At the HSE06 hybrid DFT level, a (001) film of MoNiB2 (about 13 Å thick (on the ordered crystal's own axes)) shows a computed band gap of 0.00 eV.
According to HSE06 hybrid DFT, the (010) surface of AgGaTe2 (P21/c) (8.2 Å film) has a computed band gap of 2.01 eV. When bulk AgGaTe2 (I-42d) is measured, the band gap is 1.36 eV.
At the r2SCAN meta-GGA level, BaNi₃(101̄0) (R3̄m) (11.7 Å film) shows a computed band gap of 0.00 eV.
According to HSE06 hybrid DFT, Ca₃Ge₂La(110) (Pmc2₁) (12.7 Å film) has a computed band gap of 0.00 eV.
At the MS2 level, Ga5Sb3Se3 (Pmm2) shows a computed band gap of 0.34 eV.
According to DFT (PBEsol), B₄Ir₄La (P4₂/n) has a computed band gap of 0.00 eV.
According to HSE06 hybrid DFT, an isolated sheet of GaI₄Y (C2/m) (1 layer) has a computed band gap of 2.14 eV.
At the GW (G0W0 from r2SCAN) level, AlGaN₁₀Sc₆Y₂ (C2) shows a computed band gap of 1.30 eV.
At the HSE06 hybrid DFT level, Cd₂O₄Zr (P4₃22) shows a computed band gap of 3.37 eV.
According to HSE06 hybrid DFT, Ge₃NiPdRu₂Si (Cm) has a computed band gap of 0.00 eV.
At the HISS level, As₂In₄PSb (I4̄2m) shows a computed band gap of 0.77 eV.
According to HISS, Al₄Ti₂Y(100) (I4/mmm) (3.4 Å film) has a computed band gap of 0.00 eV.